Calculated properties

Calculations on Sb substituting for Ge in a sheet of GeTe (25% Sb) with DFT-PBEsol yield a work function of 3.7 eV.
Calculations on Cd2Sn2AsP3 [C2] with DFT-PBEsol yield a computed band gap of 0.2 eV.
Calculations on the neutral carbon interstitial in KCuH3 [I4/mcm] (supercell of 30 atoms) with DFT-HSE06 (remark: doubtful) yield a computed widest gap near the Fermi level of 0.723 eV.
With WC, we obtain for a (110)-oriented surface of GaP (9.7 Å thick) an ionization energy of 5.3 eV. In the lab, the (110) surface of GaP (F-43m) shows an ionisation energy of 6.01 eV ((110) face).
Calculations on neutral antisite arsenic on the phosphorus sublattice (site 3 of 5) in a sheet of Ge5SiAsP5 (supercell of 36 atoms) with DFT (LDA) (remark: doubtful) yield an electron affinity of 4.4 eV.
Calculations on the neutral gallium vacancy (site 3 of 4) in Ga4AlP4As [Cm] (supercell of 30 atoms) with DFT-r2SCAN yield a mean outward shift of the defect site's first shell of neighbours of -0.079 Å and a largest shift of a host atom of 0.123 Å.
Calculations on B82-Zr2Al [P63/mmc] with DFT-PBEsol yield an energy of formation of -0.4 eV/atom.
Calculations on a sheet of VBr3 with DFT-r2SCAN (remark: doubtful: it includes the strain energy of another functional's geometry) yield an energy of formation of -1.3 eV/atom.
Calculations on cobalt on the nickel site in ThNi2B2C [I4/mmm] (1 out of 10) with DFT-PBEsol yield a substitution energy of 0.0 eV.
With revPBE, we obtain for neutral antisite aluminum on the copper sublattice in khatyrkite (Al2Cu) (supercell of 24 atoms) a density of states within about 0.4 eV of the Fermi level of 0.309 states/eV per atom.
Calculations on the (110) surface of RuCoGa2 [P4/mmm] (6.2 Å film) with DFT-PBE (remark: doubtful: it includes the strain energy of another functional's geometry) yield a surface energy of 1.5 J/m2.
Calculations on a (110)-oriented surface of Ti2ZnSi [Pmmm] (9.0 Å thick) with optB88-vdW yield a work function of 4.7 eV.
With DFT (LDA), we obtain for a neutral O vacancy (site 5 of 7) in ScGaGeSiO7 [P1] (33-atom cell, from the pure elements) (remark: doubtful: it includes the strain energy of another functional's geometry) a defect formation energy of 4.3 eV.
Calculations on a freestanding sheet of BiSbSeTe2 [P2/m] (2 layers thick) with r2SCAN+D3(BJ) yield an electron affinity of 4.4 eV.
With PBE+D3(BJ), we obtain for a freestanding sheet of O1-CoO2 (3 layers thick) a cleavage energy of 0.3 J/m2.
With PBE0@PBE, we obtain for a sheet of BiSbTe3 [R3m] (3 layers) a computed smallest direct gap of 0.964 eV.
With DFT-PBE, we obtain for In2GaAl3P5N [P31m] a density of 3.740 g/cm³, a mean distance to the nearest neighbour of 2.246 Å, a lattice constant a of 6.683 Å, a lattice constant c of 6.303 Å, a mean distance from N to its 4 nearest neighbours of 2.009 Å and a mean distance from P to its 4 nearest neighbours of 2.454 Å.
With DFT-PBE, we obtain for a (001)-oriented surface of Ni (5.2 Å thick) a density of states within about 0.2 eV of the Fermi level of 1.587 states/eV per atom, a spin polarisation near the Fermi level of -77.42 % and a largest spin moment on one atom of 0.774 μB.
With DFT-PBEsol, we obtain for IrTe2 [C2/m] a shortest distance between two atoms of 2.605 Å.
With DFT-r2SCAN, we obtain for the neutral yttrium vacancy (site 1 of 2) in Y2Sc3InN6 [Pm] (36-site supercell, all Δμ = 0 relative to the elemental phases) (remark: doubtful: it includes the strain energy of another functional's geometry) a defect formation energy of 9.5 eV.
With DFT-PBE, we obtain for the neutral oxygen vacancy in Na3SbO3 [I-43m] (28-site supercell, all Δμ = 0 relative to the elemental phases) (remark: doubtful: it includes the strain energy of another functional's geometry) a defect formation energy of 4.2 eV.
Calculations on a (100)-oriented surface of PbSbO2Cl [Cmcm] (11.4 Å thick) with DFT-HSE06 yield an electron affinity of 4.0 eV.
With DFT-PBE, we obtain for 211 MAX phase Nb2AlC a density of states within about 0.4 eV of the Fermi level of 0.371 states/eV per atom.
Calculations on a freestanding sheet of B4N3P [R-3m] (5 layers thick) with DFT (LDA) (remark: doubtful) yield an ionization energy of 6.1 eV.